- V36Rh17AlC18 (#187): r²SCAN shear modulus 107 GPa, Young's modulus 282 GPa
- cubic SrTiO3 (Pm-3m), neutral O vacancy: r²SCAN with the RPA's correction energy of a vacancy of O with the RPA's correction 5.04 eV
- MgNi3Si2 (#12): r²SCAN net moment 0.0 μB/atom
- HgCd5O6 (C2/m), species: O2: r²SCAN energy to give off O2 1.80 eV per molecule, mass that the first step gives off as O2 1.9 %
- In4SnSe4 (#205): r²SCAN shear modulus 16 GPa, Young's modulus 40 GPa
- Mn2Pd3Sn (#12), (001) surface: r²SCAN work function 3.9 eV
- CeZn2Al2 (I4/mmm), (112) surface: r²SCAN (remark: on (112), next to Al and Ce) barrier to splitting adsorbed CO2 in r2SCAN 0.54 eV
- Zr3TaFe8 (#156): r²SCAN volume 15 Å³/atom
- SrSi7P10 (#1): the study of doping limits (r²SCAN, against HSE06's band edges) n-type doping limit below the conduction-band bottom -0.50 eV, p-type doping limit above the valence-band top 0.34 eV, lower doping limit -0.50 eV
- MgGa2GeN4 (#31), face: (1 0 0): a search for surface states (r²SCAN) calculated part of the gap that surface states fill 0.43 eV, calculated reach of filled surface states into the gap 0.23 eV, calculated reach of empty surface states into the gap 0.20 eV
- Ca2InN (#194): r²SCAN calculated band gap 0.0 eV; vs experiment: Ca2InN (phase not stated): band gap = 0 eV (a metal, no gap)
- AgVN2 (#122): r²SCAN net moment 0.0 μB/atom
- B2 FeRh (Pm-3m): r²SCAN volume 13 Å³/atom; vs experiment: volume = 13.41 Å³/atom (diffraction)
- Sr3MnTi2O9 (#164): HSE calculated band gap 3.4 eV
- Ti4RuHg (#123): r²SCAN bulk modulus 134 GPa
- MoZn7 (#225), N at an interstitial site (N_{i}): r²SCAN volume that one added N atom takes up 7.9 Å³, change of the cell's net moment with one N atom added 0.24 μB